Computed values

1. Ag₂CdSiSe₂Te₂ in Fmm2: HSE computed bandgap 0.92 eV
2. Pb2FeTaO6 in P4/mmm, -3.6% biaxial strain in the (110) plane: HSE (remark: not the ground state) magnetization M 0.50 μB/atom
3. Sr₂CuP₂O₈ in C2/m: GGA-PBEsol optical absorption threshold at 10 per micron 6.308 eV, R(589 nm) 11.54 %, refractive index at 589 nm 1.937, extinction coefficient κ (λ = 589 nm) 0.364, refractive index at 193 nm 2.106, extinction coefficient κ (λ = 193 nm) 0.187
4. C₆H₂₈N₆S₆Ge₂ in P1̄: GGA-PBEsol Debye temperature from elastic wave velocities 304.2 K
5. rock-salt ZnO in Fm-3m, -1% uniaxial strain along [111]: HSE cell volume per atom 9.7 Å³ per atom; vs observed: unstrained ZnO (P63mc): volume = 11.90 Å³/atom (293 K, diffraction)
6. Al8PAs3Sb4 in C2: MACE-MPA-0 (machine-learned potential) frequency of the lowest Γ-point optical mode (negative values denote imaginary frequencies) 61.72 cm⁻¹
7. NbMoSiC₃ in P3m1, P3m1 order with 43% unlike pairs: PET-OMat-S (machine-learned potential) (remark: doubtful: a label or description may not fit the structure that was computed) energy relative to the P3m1 ordering with 14% unlike pairs -11.87 meV/atom
8. Pt2NiCuAl6 in P3m1: vdW-DF2 (remark: doubtful: it includes the strain energy of another functional's geometry) ΔHf -0.66 eV/atom
9. Sc₃TeS₂ in P3̄m1: r2SCAN+D3(BJ) ΔHf -1.66 eV/atom
10. CuNiO₂ in I4₁22, +3% biaxial strain in the (100) plane: r²SCAN density of states N(E) averaged over approximately EF ± 0.2 eV 0.636 states/eV per atom, average in-plane stress (σxx + σyy)/2 (tensile > 0) 6.339 GPa
11. Be2Mg3Se2Te3 in R3m, +1% biaxial strain in the (0001) plane: GGA-PBEsol computed Eg^dir 1.385 eV
12. AgCr4MnSe8 in F-43m: HSE (remark: doubtful: it includes the strain energy of another functional's geometry) ΔHf -0.81 eV/atom
13. CoPd₂Ni₉ in I4/mmm, I4/mmm order with 67% unlike pairs: EAM (force field) cell volume per atom 11.7 Å³ per atom
14. RbGaAsH in P6₃mc, on the lattice of RbAlAsH: GGA-PBEsol Voigt–Reuss–Hill shear modulus 22.70 GPa, modulus of elasticity (Hill average) 55.89 GPa, elastic stiffness coefficient c11 77.47 GPa, elastic stiffness coefficient c12 29.29 GPa, elastic stiffness coefficient c13 16.32 GPa
15. BaLaFeRuO₆ in I4̄: GGA-PBEsol (remark: doubtful) cell volume per atom 12.2 Å³ per atom
16. Co₂P in Fm3̄m: HSE ΔHf -0.25 eV/atom; vs observed: Co2P (Pnma): formation enthalpy = -0.648 eV/atom (298 K)
17. Sc₂Si₄O₁₁ in P1̄, -0.8% uniaxial strain along [100]: rev-vdW-DF2 computed Eg^dir 4.100 eV
18. NiCo₄Ge₂ in R3̄m, +0.75% biaxial strain in the (0001) plane: BEEF-vdW computed bandgap 0.00 eV
19. IrCuAl6 in P-6m2: PET-OMat-S (machine-learned potential) cell volume per atom 15.7 Å³ per atom
20. hexaiodobenzene (C₆I₆), -2.25% biaxial strain in the (001) plane: r2SCAN+D3(BJ)-ATM orientationally averaged effective hole mass (harmonic average) 1.136 mₑ, E_strain 2.368 meV/atom, average in-plane stress (σxx + σyy)/2 (tensile > 0) -0.720 GPa
21. Sc₄GeSe₃ in Cmmm: r²SCAN density of states N(E) averaged over approximately EF ± 0.4 eV 0.422 states/eV per atom, E − E(I4/mmm ordering) 3.085 meV/atom
22. delta′-NbN in P63/mmc, +3% uniaxial strain along [11-20]: LAK density of states N(E) averaged over approximately EF ± 0.2 eV 0.169 states/eV per atom, avg. Fermi velocity vF 4.703 10⁵ m/s
23. Ge₂BiSc₃Te₈ in Pm, +1.5% uniaxial strain along [010]: r2SCAN+rVV10 E_strain 1.176 meV/atom, uniaxial normal stress (compression negative) 0.877 GPa
24. ScV₂B₆ in P6/mmm: r2SCAN+rVV10 density of states N(E) averaged over approximately EF ± 0.4 eV 0.287 states/eV per atom
25. ZrSnSe₂S₂ in P4̄: DFT-LDA electron band mass 0.72 mₑ
26. V₂S₃ in R3̄c: GGA-PBEsol density of states N(E) averaged over approximately EF ± 0.2 eV 0.514 states/eV per atom
27. Ga₄Al₃P₃Sb₄ in R3m, +1.6% biaxial strain in the (0001) plane, other dimensions held: GGA-PBEsol E_strain 5.517 meV/atom, average in-plane stress (σxx + σyy)/2 (tensile > 0) 2.220 GPa
28. NaLiV₂S₄ in P3̄m1, on the lattice of NaLiTa2S4: GGA-PBEsol (remark: doubtful: the gap is so narrow that the bands may be inverted) electron band mass 0.88 mₑ
29. high tridymite (SiO₂), +3.6% shear strain between [1-100] and [0001]: GLLB-SC (remark: doubtful) orientationally averaged effective hole mass (harmonic average) 1.784 mₑ
30. CoPd₄ in I4/mmm, spins up-up-down: GGA-PBEsol (remark: doubtful) energy referenced to the solution from a parallel initial spin alignment 198.0 meV per Co atom
31. Ta5Pd2 in I4/mmm, +3.6% uniaxial strain along [100]: PET-MAD-S 1.6 (machine-learned potential) E_strain 2.748 meV/atom, uniaxial normal stress (compression negative) 1.361 GPa
32. Hf₂Ti₄NiSb in Pm: GGA-PBEsol density of states N(E) averaged over approximately EF ± 0.2 eV 0.956 states/eV per atom